Computed values

* Cd3SSe2 (Imm2), (100) surface, 8.6 Å film: HSE06@PBE calculated smallest direct gap 2.263 eV
* C (Fd-3m), (110) surface, 13.8 Å film, hydrogen-capped: HSE06@PBE calculated smallest direct gap 2.719 eV; vs measured: bulk C (diamond, Fd-3m): smallest direct gap 7.4 eV (300 K)
* ordered In0.5Ga0.5Se (R3m): PBEsol+D3 calculated smallest direct gap 0.386 eV
* MgSn2O3 (Cmc21): PBE+D3(BJ) calculated smallest direct gap 1.705 eV
* As2O3 (Fdd2), two-dimensional structure, 1 layer: HSE06@PBE calculated smallest direct gap 5.591 eV; vs measured: bulk As2O3 (monoclinic, P21/c): band gap 4.0 eV
* Sc2O3(0001) surface (P-3m1), 5.6 Å film: r2SCAN meta-GGA calculated smallest direct gap 4.455 eV; vs measured: bulk Sc2O3 (Ia-3): band gap 6.0 eV (approximate)
* wurtzite MgO(10-10) surface, 11.4 Å film: DFT-LDA calculated smallest direct gap 3.008 eV; vs measured: bulk MgO (rock salt, Fm-3m): band gap 7.83 eV
* In2AlP3 (Imm2): HSE06@PBE calculated smallest direct gap 2.134 eV
* ordered K0.8Na0.2Cl(001) surface (I4/m), 9.2 Å film: HSE06@PBE calculated smallest direct gap 6.238 eV
* Ga2O3, (100) film, about 12 Å thick, with Al for the outermost Ga: DFT (PBEsol) calculated smallest direct gap 2.547 eV
* Ta2O5 (Cmmm): PBE0@PBE calculated smallest direct gap 5.251 eV; vs measured: Ta2O5 (Amm2): band gap 4.0 eV (powder, diffuse reflectance)
* MgHfTiO5(001) surface (C2/m), 10.1 Å film: DFT (PBE) calculated smallest direct gap 1.967 eV
* Sr2HfZrO6 (P21/c): HSE06@PBE calculated smallest direct gap 5.802 eV
* hexagonal GaTe, two-dimensional structure, 2 layers: DFT-LDA calculated smallest direct gap 1.227 eV; vs measured: GaTe (P63/mmc): smallest direct gap 1.45 eV (film, optical transmission)
* ZrO2, (100) thin film, about 9 Å thick, with Ti for the outermost Zr: DFT (PBE) calculated smallest direct gap 1.609 eV
* w-BN(10-10) surface (P63mc), 8.8 Å film: DFT (PBE) calculated smallest direct gap 4.651 eV; vs measured: BN (hexagonal (layered), P63/mmc): smallest direct gap 6.42 eV (film, 300 K, photocurrent excitation spectroscopy)